First-principles data

At the r2SCAN+rVV10 level, YMn₂PO (space group Cmcm, no. 63) shows a calculated energy band gap of 0.00 eV.
According to hybrid DFT (HSE06), GaGeSe (space group R-3m) has a calculated energy band gap of 1.02 eV.
According to r2SCAN+rVV10, Zn(OH)₂·3H₂O (space group Cc, no. 9) has a calculated energy band gap of 3.67 eV.
At the hybrid DFT (HSE06) level, Na₂BeB₂O₅ (space group C2/c, no. 15) shows a calculated energy band gap of 6.76 eV.
According to GW (G0W0@HSE06), SnNH (space group P2₁3, no. 198) (start: HSE06) has a calculated energy band gap of 2.69 eV.
According to DFT (r2SCAN), Ni2CoS4 (space group Imma) has a calculated energy band gap of 0.00 eV. In experiments on Ni2CoS4 (spinel, Fd-3m), the band gap is 0 eV (metallic, no gap).
According to r2SCAN0, Mg₂B₆O₁₁ (space group C2, no. 5) has a calculated energy band gap of 9.75 eV.
According to DD-r2SCANH with spin-orbit coupling, NaZnP (space group P63/mmc) has a calculated energy band gap of 2.25 eV.
At the hybrid DFT (HSE06) level, Na₂CuAlAs₂ (space group P4̄m2, no. 115) shows a calculated energy band gap of 0.90 eV.
According to r2SCAN+U, FeBrCl₂ (space group C2/m, no. 12) has a calculated energy band gap of 1.98 eV.
According to r2SCAN+U, Fr₇Ni₂Cl₁₁ (space group C2/m, no. 12) has a calculated energy band gap of 2.89 eV.
At the hybrid DFT (HSE06) level, Na3YBr6 (space group R-3) shows a calculated energy band gap of 5.69 eV.
According to r2SCAN+rVV10, CuAuSeS₃ (space group P2₁/m, no. 11) has a calculated energy band gap of 0.36 eV.
According to DFT (r2SCAN), BaMg₂CdIn (space group I4mm, no. 107) has a calculated energy band gap of 0.00 eV.
At the DD-r2SCANH with spin-orbit coupling level, Ag₃Au₅S₄ (space group P1̄, no. 2) shows a calculated energy band gap of 1.81 eV.
According to hybrid DFT (HSE06), tetragonal yttrium tantalate (space group I4₁/a, no. 88) has a calculated energy band gap of 6.09 eV. Experiment gives YTaO4 (phase not stated) an optical gap of 5.0 eV (luminescence excitation spectrum).
At the hybrid DFT (HSE06) level, AcSI (space group P21/c) shows a calculated energy band gap of 3.83 eV.
According to r2SCAN+U, Ni₂Mn₂FeF₁₀ (space group P4₂/mnm, no. 136) has a calculated energy band gap of 2.95 eV.
According to hybrid DFT (HSE06), KAg₃Cd(CN)₆ (space group P312, no. 149) has a calculated energy band gap of 3.56 eV.
At the r2SCAN+D4 level, V₂Pt₃ (space group C2/m, no. 12) shows a calculated energy band gap of 0.00 eV.
According to hybrid DFT (HSE06), Na2CuAuBr6 (space group P1) has a calculated energy band gap of 0.64 eV.
According to DFT (r2SCAN), BaLaTi₂O₆ (space group P4/mmm, no. 123) has a calculated energy band gap of 0.00 eV.
According to hybrid DFT (HSE06), defect chalcopyrite mercury thiogallate has a calculated energy band gap of 2.66 eV. Experimentally, it has a band gap of 2.79 eV.
At the DFT (r2SCAN) level, Li₄Cr₂H₁₃ (space group P1, no. 1) shows a calculated energy band gap of 1.03 eV.
According to GW (G0W0@HSE06), Rb3SbS2F4 (space group P3m1) (start: HSE06) has a calculated energy band gap of 4.73 eV.
According to DFT (r2SCAN), LaPdAuInSb (space group P4/nmm, no. 129) has a calculated energy band gap of 0.00 eV.
At the DFT-PBE level, AgLa₂MnO₆ (space group P2₁/c, no. 14) shows a calculated energy band gap of 0.12 eV.
At the hybrid DFT (HSE06) level, TlLuF₄ (space group Cmcm, no. 63) shows a calculated energy band gap of 5.79 eV.
According to hybrid DFT (HSE06), SrGa2As2 (space group P2/m) has a calculated energy band gap of 0.82 eV.
According to DFT (r2SCAN), Cs₂Co₂O₅ (space group R3̄, no. 148) has a calculated energy band gap of 1.28 eV.
According to hybrid DFT (HSE06), Cs2AuCl (space group P4/mmm) has a calculated energy band gap of 1.89 eV.
At the hybrid DFT (HSE06) level, BiBr (bismuth monobromide) (space group C2/m, no. 12) shows a calculated energy band gap of 1.44 eV.